First-principles data

## Li2AuGa in No. 216
LDA results
electronic density of states near the Fermi level (within about 0.2 eV): 0.285 states/eV per atom
mean magnitude of the group velocity on the Fermi surface: 10.60 10⁵ m/s

## PtPdAu2 in No. 10, +1.5% strain applied along the [001] axis
SevenNet-0 (machine-learned potential) results
energy relative to the unstrained structure: 0.785 meV/atom
uniaxial stress (+ tensile, − compressive): 1.009 GPa

## GeSi7 in P-43m
LDA results
bulk modulus B0: 94 GPa

## HfZrSiGeO8 in No. 8
MACE-MPA-0 (machine-learned potential) results
formation energy: -2.86 eV per atom

## ZnTiNSb in No. 156
PBE results
calculated density: 5.820 g/cc
mean nearest-neighbour (NN) spacing: 2.104 Å
cell parameter a: 3.320 Å
c lattice constant: 7.444 Å
mean bond length between the Zn site and its 8 nearest neighbours: 2.650 Å

## rock-salt silicon carbide
LDA results
remark: doubtful: it includes the strain energy of another functional's geometry
relative energy E_rel (reference: P3m1 structure): 673.7 meV/atom

## Ca2IrO4 in No. 64
PBEsol results
average volume per atom: 12.4 A^3/atom
experiment: Ca2IrO4 (P-62m): volume = 11.70 Å³/atom (diffraction)

## chromium thiophosphate (CrPS4), 2D sheet, biaxial strain ε∥ = -0.5%
PBEsol results
electron affinity: 5.01 eV